First-principles data

- TaNbN2 (P2/m): PBE (remark: doubtful: it includes the strain energy of another functional's geometry) ΔH_f -0.92 eV/atom
- MgCd4S4Se (I-4m2): PET-OMAD-S (machine-learned potential) ΔH_f -0.77 eV/atom
- rhombohedral KNbO3 (R3m), initial structure: R3m: LDA (remark: doubtful: it includes the strain energy of another functional's geometry) ΔH_f -2.94 eV/atom; vs observed: KNbO3 (orthorhombic perovskite, Amm2): formation enthalpy = -1336 kJ/mol (powder, 298 K, oxide melt solution calorimetry with thermochemical cycle)
- Ta2WN3 (P-62m): PET-OMAD-S (machine-learned potential) ΔH_f -1.10 eV/atom
- SnSiO4 (R-3m): WC (remark: doubtful: it includes the strain energy of another functional's geometry) ΔH_f -1.98 eV/atom
- MgCdGe2O6 (R3): LDA ΔH_f -2.17 eV/atom
- Zn4As3 (R-3m): PET-OMat-S (machine-learned potential) (remark: doubtful: it relaxed to a cell whose proportions differ from the given one's by over 8%) ΔH_f 0.10 eV/atom
- Cs2FeP2O7 (Cc): PBE+U ΔH_f -2.56 eV/atom
- W2TeO9 (Cmmm): PBE (remark: doubtful: it includes the strain energy of another functional's geometry) ΔH_f -1.68 eV/atom
- HfTaSi2 (Pmmn): MACE-MPA-0 (machine-learned potential) ΔH_f -0.35 eV/atom
- GeSiO3 (Pm-3m): PBEsol ΔH_f -1.81 eV/atom
- Fe7Ge4 (P-6m2): PET-OMat-S (machine-learned potential) ΔH_f -0.06 eV/atom
- TaW3C2 (P63/mmc): SevenNet-0 (machine-learned potential) ΔH_f 0.01 eV/atom
- AuInTe2 (I4/mcm): rSCAN (remark: doubtful: it includes the strain energy of another functional's geometry) ΔH_f 0.12 eV/atom
- Ca2Y2CBi2 (P-6m2): r²SCAN (remark: doubtful: it includes the strain energy of another functional's geometry) ΔH_f -0.49 eV/atom
- HfGe2SiO8 (Cmm2): LDA ΔH_f -2.63 eV/atom
- MnPS3 (C2/m): MACE-MPA-0 (machine-learned potential) (remark: doubtful: it includes the strain energy of another functional's geometry) ΔH_f -0.39 eV/atom
- AuGaBi2 (P4/mmm): TPSS (remark: doubtful: it includes the strain energy of another functional's geometry) ΔH_f 0.05 eV/atom
- MgMnOTe (Pm): PBEsol (remark: doubtful: it includes the strain energy of another functional's geometry) ΔH_f -0.97 eV/atom
- Li2TaNbSe6 (R3): PBE ΔH_f -0.83 eV/atom
- rock salt AgBr: WC ΔH_f -0.37 eV/atom; vs observed: formation enthalpy = -100.37 kJ/mol (298 K)
- Sc2GaN3 (I4/mmm): SevenNet-l3i5 (machine-learned potential) ΔH_f -1.30 eV/atom
- Hf4Sn2SiGeO16 (P-4m2): PBEsol ΔH_f -2.64 eV/atom
- GaAlNAs (Cm), Cm ordering, 50% unlike pairs: PBE (remark: doubtful: it includes the strain energy of another functional's geometry) ΔH_f -0.43 eV/atom